- PtSnTiTe6 [P3m1]: HSE06+D3(BJ) frequency of the lowest Γ-point optical mode (negative values denote imaginary frequencies) 28.87 1/cm
- CdAuNiSr [R3m], (11-20)-plane biaxial strain: +4.5%: hybrid DFT (HSE06) electronic density of states near the Fermi level (within about 0.2 eV) 0.379 states/eV per atom, mean carrier speed at the Fermi energy 6.870 10⁵ m/s, mean in-plane normal stress in the tension-positive convention 2.500 GPa
- BiCaBaSbO6 [R3]: DFT (r2SCAN) V/N 15.0 Å³/atom
- Mg2ScSn [P4/mmm], at 2 GPa: DFT (r2SCAN) electronic density of states near the Fermi level (within about 0.2 eV) 0.344 states/eV per atom, mean carrier speed at the Fermi energy 6.859 10⁵ m/s
- NiMn2CoFe2 [P4mm]: MS1 magnetization M 2.58 μB per atom
- Sn3O4 [P21/c], biaxially strained by +3.6% in the (100) plane, cell otherwise fixed: r2SCAN+rVV10 (remark: without LO-TO splitting) top zone-centre optical mode 665 1/cm; vs lab value: Sn3O4 (monoclinic, P21/c): highest zone-centre phonon 700 cm⁻¹ (film, 295 K, Raman)
- La3AlC [Pm-3m]: DFT-PBEsol V/N 27.0 Å³/atom
- AgCNS [R3m]: B1WC computed direct band gap 3.769 eV